First-principles data

Boltzmann equation in the hybrid HSE06 run on MgAgSb [I-4c2], temperature: 300 (remark: k-mesh untested) finished: average lattice thermal conductivity at 300 K from the Boltzmann transport equation (HSE06) = 0.56 W/mK, phonon thermal conductivity κph in the direction where it is lowest, from the Boltzmann equation with HSE06 at 300 K = 0.55 W/mK, max-to-min anisotropy ratio of the phonon thermal conductivity at 300 K from HSE06 BTE calculations = 1.06 [experiment: thermal conductivity = 0.85 W/(m K) (300 K, less the electrons' part, fit to measured lattice thermal conductivity)]
Boltzmann equation in the hybrid HSE06 run on Y2O2Te (yttrium oxytelluride) [P-3m1], temperature: 300 finished: average lattice thermal conductivity at 300 K from the Boltzmann transport equation (HSE06) = 9.93 W/mK, phonon thermal conductivity κph in the direction where it is lowest, from the Boltzmann equation with HSE06 at 300 K = 9.35 W/mK, max-to-min anisotropy ratio of the phonon thermal conductivity at 300 K from HSE06 BTE calculations = 1.09, mean ratio of phonon linewidth to phonon frequency at 300 K from the Boltzmann equation with HSE06 force constants = 1.80 %, proportion of lattice thermal conductivity due to interband phonon tunnelling at 300 K (Boltzmann transport, HSE06) = 1.00 %